Computed values

formula	space group	case	method	remark	result	experiment
Al2In3Sc3N8	P3m1	-	r²SCAN+rVV10	-	calculated maximum bandgap in the neighbourhood of the Fermi energy 2.053 eV; calculated HOMO-LUMO gap 2.053 eV	-
perovskite GaYO3	Pnma	C_O defect (4-fold site), sublattice concentration 1/24	r2SCAN	doubtful	calculated maximum bandgap in the neighbourhood of the Fermi energy 1.668 eV	-
Bi2CuO4	P4/ncc	Si substituting for Cu, 1 in 4	HSE06	not the ground state; doubtful	calculated maximum bandgap in the neighbourhood of the Fermi energy 1.332 eV	undoped Bi2CuO4 (P4/ncc): band gap = 1.75 eV
MnNaRb2O4	P2_1/m	Tc_Mn defect, sublattice concentration 1/4	HSE06	doubtful	calculated maximum bandgap in the neighbourhood of the Fermi energy 2.159 eV	-
geikielite (MgTiO3)	R-3	Lu substituting for Mg, 1 in 8	WC	-	calculated maximum bandgap in the neighbourhood of the Fermi energy 3.402 eV; calculated HOMO-LUMO gap 0.071 eV	undoped MgTiO3 (R-3): band gap = 3.7 eV (298 K)
Al3Ga2InAs6	Pmm2	As_i[0] defect, 24-atom simulation cell	HSE06	-	calculated maximum bandgap in the neighbourhood of the Fermi energy 0.332 eV; calculated HOMO-LUMO gap 0.000 eV	-
Mg5NiO6	C2/m	-	DD-r²SCANH	-	calculated maximum bandgap in the neighbourhood of the Fermi energy 7.064 eV; calculated HOMO-LUMO gap 7.064 eV; highest spin moment of any atom 1.748 μB	-
AlIn3P3As	Pmm2	Ge_As defect, sublattice concentration 1/4	MS0	-	calculated maximum bandgap in the neighbourhood of the Fermi energy 0.914 eV; calculated HOMO-LUMO gap 0.000 eV	-
HfLaNO2	I2_12_12_1	v_Hf[0] defect, 30-atom simulation cell	PBEsol0	doubtful: the moment doesn't fit the electron count, so bands are partly filled on this k-mesh	calculated maximum bandgap in the neighbourhood of the Fermi energy 1.945 eV; calculated HOMO-LUMO gap 0.000 eV; total spin moment m_s of the cell 3 μB; highest spin moment of any atom 1.032 μB	undoped HfLaNO2 (Pnma): band gap = 3.35 eV
Hg2CdS3	I-4m2	v_Hg[0] defect, 30-atom simulation cell	mBEEF	doubtful: the moment doesn't fit the electron count, so bands are partly filled on this k-mesh	calculated maximum bandgap in the neighbourhood of the Fermi energy 0.811 eV; calculated HOMO-LUMO gap 0.000 eV	-
AuRbCsP	Ama2	-	PBEsol	-	calculated maximum bandgap in the neighbourhood of the Fermi energy 0.862 eV; calculated HOMO-LUMO gap 0.862 eV	-
In2Ga3AlN6	R3	neutral Ga-on-In antisite (site 1 of 2), 24-atom cell	HSE06	-	calculated maximum bandgap in the neighbourhood of the Fermi energy 2.550 eV; calculated HOMO-LUMO gap 2.550 eV	-
InGa3ScAlN6	R3	neutral N vacancy (next to 3 Ga and 1 In), 24-atom cell	r2SCAN	-	calculated maximum bandgap in the neighbourhood of the Fermi energy 2.162 eV; calculated HOMO-LUMO gap 0.000 eV	-
Ge2Bi2STe4	R3m	S_Te[0] defect (next to 3 Bi), 36-atom simulation cell	HSE06	-	calculated maximum bandgap in the neighbourhood of the Fermi energy 0.815 eV; calculated HOMO-LUMO gap 0.815 eV	-
weberite (AlMgNa2F7)	-	Cl_F defect (next to 1 Al), sublattice concentration 1/28	HSE06	-	calculated maximum bandgap in the neighbourhood of the Fermi energy 7.505 eV; calculated HOMO-LUMO gap 7.505 eV	-
Ga2SrSe2Te2	Cccm	-	HISS	-	calculated maximum bandgap in the neighbourhood of the Fermi energy 2.024 eV; calculated HOMO-LUMO gap 2.024 eV	-
Sr2RuTlO6	C2/m	-	HSE06	not the ground state	calculated maximum bandgap in the neighbourhood of the Fermi energy 1.381 eV; calculated HOMO-LUMO gap 1.381 eV; highest spin moment of any atom 2.173 μB	-
K2BC3N3	Fdd2	S_N defect (4-fold site), sublattice concentration 1/12	r²SCAN+D4	-	calculated maximum bandgap in the neighbourhood of the Fermi energy 1.730 eV; calculated HOMO-LUMO gap 1.730 eV	-
HgLiCsTe2	I-4m2	Zn_Li defect, sublattice concentration 1/5	TASK	-	calculated maximum bandgap in the neighbourhood of the Fermi energy 1.302 eV; calculated HOMO-LUMO gap 0.000 eV	-
In2CrTeO8	Cmmm	F substituting for O (next to 1 Cr), 1 in 16	r²SCANh	doubtful	calculated maximum bandgap in the neighbourhood of the Fermi energy 1.378 eV	-
GaSnCsF6	P1	v_F[0] defect (site 6 of 6), 27-atom simulation cell	HSE06	-	calculated maximum bandgap in the neighbourhood of the Fermi energy 2.363 eV; calculated HOMO-LUMO gap 1.889 eV; total spin moment m_s of the cell 1 μB; highest spin moment of any atom 0.132 μB	-
Ag2Ba2SeTeF2	P4mm	-	HSE06	-	calculated maximum bandgap in the neighbourhood of the Fermi energy 2.243 eV; calculated HOMO-LUMO gap 2.243 eV	-
In2Sc2Y3N7	Imm2	-	RS-DDH	-	calculated maximum bandgap in the neighbourhood of the Fermi energy 1.608 eV; calculated HOMO-LUMO gap 1.608 eV	-
KMgAgS2	P2/c	-	TASK	-	calculated maximum bandgap in the neighbourhood of the Fermi energy 4.051 eV; calculated HOMO-LUMO gap 4.051 eV	-